Computed values

crystal  space group  experimental value  theory  remark  E$_{f}$ [eV atom⁻¹]
YZrB4  P6/mmm  -  PET-OMAD-S (machine-learned potential)  -  -0.9
K$_{2}$TeO$_{4}$  I-42m  -  DFT (r2SCAN)  -  -1.5
CaNb$_{2}$O$_{6}$  C2/m  CaNb2O6 (Pbcn): formation enthalpy -2664 kJ/mol (powder, 298.15 K)  vdW-DF  -  -3.1
Mg2YAs2  P-3m1  -  DFT-LDA  -  -0.9
C3Ge2Si  Imm2  -  DFT (r2SCAN)  -  0.5
Au$_{2}$InSn$_{2}$Sb  P-4m2  -  hybrid DFT (HSE06)  -  -0.1
Pd$_{3}$B$_{2}$  R-3c  -  DFT (PBEsol)  -  -0.2
RuCuAl  Cmcm  -  MACE-MPA-0 (machine-learned potential)  -  -0.2
Pb$_{3}$SeTe$_{2}$  Immm  -  rev-vdW-DF2  -  -0.5
BiNbO4  Cmc21  -  optB86b-vdW  doubtful: it includes the strain energy of another functional's geometry  -2.2
V$_{3}$Co$_{2}$Ir  C2/m  -  RPA@r2SCAN  -  -0.2
TiNbV$_{4}$  F-43m  -  PET-OMat-S (machine-learned potential)  -  0.0